compound, space group, case, theory, remark, volume [Å³ per atom], experimental value
L12 MnNi₃, #221, -2% uniaxial strain along [110], PET-OMat-S (machine-learned potential), -, 11.1, unstrained MnNi3 (Pm-3m): volume 11.60 Å³/atom (diffraction)
CrCo₃Ni, #8, -, HSE12s, doubtful: it relaxed to a cell whose proportions differ from the given one's by over 8%, 13.7, -